crystal & symmetry & case & theory & remark & result & lab value \\
\hline
cubic BAs & F-43m & - & DFT (LDA) & - & mean electron mass 0.29 m_e & - \\
In$_{2}$NAs & #31 & +1.2% biaxial strain in the (001) plane & DFT-PBE & - & volume 22.0 Å³/atom & - \\
LuSiGeNbO$_{8}$ & #119 & at 8 GPa & HSE06+D3(BJ)-ATM & - & calculated smallest direct gap 4.763 eV & - \\
NbFeP & #216 & - & DFT-r2SCAN & - & volume 14.1 Å³/atom & - \\
BaCaMg$_{4}$P$_{4}$ & #10 & - & PBE+D3 & - & mean electron mass 0.35 m_e & - \\
VN (vanadium nitride) & #186 & - & MACE-MPA-0 (machine-learned potential) & doubtful: it relaxed to a cell whose proportions differ from the given one's by over 8% & volume 10.5 Å³/atom & VN (Fm-3m): volume 8.79 Å³/atom (diffraction) \\
FePt$_{2}$Mn & #123 & - & DFT-PBEsol & not the ground state & volume 13.6 Å³/atom & - \\
TaW$_{2}$Mo$_{2}$C$_{5}$ & #156 & +4.5% shear strain between [1-100] and [0001] & DFT-PBEsol & - & density of states within about 0.2 eV of the Fermi level 0.294 states/eV per atom & - \\
anatase hafnium oxide & - & +1% biaxial strain in the (001) plane & DFT-PBEsol & - & volume 13.9 Å³/atom & unstrained HfO2 (P21/c): volume 11.53 Å³/atom (diffraction) \\
fcc chromium & - & - & WC & doubtful: it includes the strain energy of another functional's geometry & energy relative to the bcc structure 411.8 meV/atom & - \\
SnSi$_{4}$C$_{5}$ & #44 & -1% biaxial strain in the (001) plane & GFN1-xTB (tight binding) & - & mean electron mass 0.43 m_e & - \\
Sn$_{4}$Se$_{5}$S$_{3}$ & #8 & - & MACE-MPA-0+D3(BJ) (machine-learned potential) & - & bulk modulus 31 GPa & - \\